Calculated properties

Compound, Space group, Case, Functional, Atomic volume [Å^3/atom], experimental value
high-temperature La2WO6, -, -1.5% (001) biaxial strain, MACE-MPA-0 (machine-learned potential), 15.2, "unstrained La2WO6 (Pmn21): volume 15.04 Å³/atom (298 K, diffraction)"
VPd, P4/mmm, -, r2SCAN, 13.9, -
SnGe4Se5, C2/m, -, PBEsol, 22.4, -
ScAgSn2Se4, P-1, P-1 order, PBEsol, 23.7, -
SnTiSe3Te, Cm, -, r2SCAN+rVV10, 26.3, -
Fe4Ni5, I4/mmm, -, PBEsol, 10.8, -
MgVN2, P63/mmc, -, PET-OMat-S (machine-learned potential), 9.2, -
V2Cr3, I4/mmm, -, r2SCAN, 11.9, -
CrMoCN, P3m1, +2% (0001) biaxial strain, PBEsol, 9.3, -
TaPd3, Pmmn, -, HSE06, 15.1, TaPd3 (I4/mmm): volume 15.01 Å³/atom (diffraction)
Mg4CuGa, I422, +2.4% (110) biaxial strain, PET-OMAD-S (machine-learned potential), 19.2, -
Pb4CdTe5, I4/mmm, -, r2SCAN, 33.6, -
Sr4Ag3Sn, Pmm2, +1% biaxial strain in the (001) plane, CHGNet 0.3.0 (machine-learned potential), 33.7, -
HfNb3Mo3Al, R3, -, PBEsol, 16.7, -
NiAl3, Pmmm, +0.8% (001) biaxial strain, LDA, 13.5, -
BaCa3Rh6Cu2, R3m, -2.4% axial strain in the [0001] direction, PBEsol, 17.3, -
NbZn2Sn, P4/mmm, -, MS-B86bl, 17.0, -
BaPdIrSi2, I-4m2, -, SCAN+rVV10, 20.6, -
BaCaPBr, R-3m, -, PBEsol, 32.5, -
In7NAs3Sb3, R3m, -, r2SCAN, 29.4, -
CaMg5GaSn, C2/c, -, LDA, 23.6, -
Rh6Pt, C2/m, -, HSE06, 13.7, -
Ba2MgUO6, Fm-3m, +3% (111) biaxial strain, r2SCAN, 15.4, -
Zr3Bi2Sb, Cmcm, -4.5% axial strain in the [010] direction, PET-MAD-S 1.6 (machine-learned potential), 24.2, -